Computed values

Q: What does r2SCAN give for Cr₅B (chromium boride) in I-4m2, no. 119?
A: The cell volume per atom is 11.3 A^3/atom.

Task: estimate the r2SCAN result for Heusler Co₂ZrAl.
Answer: magnetic moment per atom 0.00 μ_B/atom
As measured, Co2ZrAl (Fm-3m) has a saturation moment per atom of 0.1975 μB.

Q: What does HSE06 give for Ca₂SnTcO₆ (calcium tin technetium oxide) in P2₁/c, no. 14?
A: The theoretical smallest valence-to-conduction band separation at the same k-point is 3.09 eV, the D_calc is 5.47 g/cm^3 and the E_compound − E_competing phases is 9 meV atom⁻¹.

Task: estimate the r2SCAN result for the Ti-Ni-Pd compound Ti₂NiPd in Pmm2, no. 25.
Answer: formation energy -0.41 eV atom⁻¹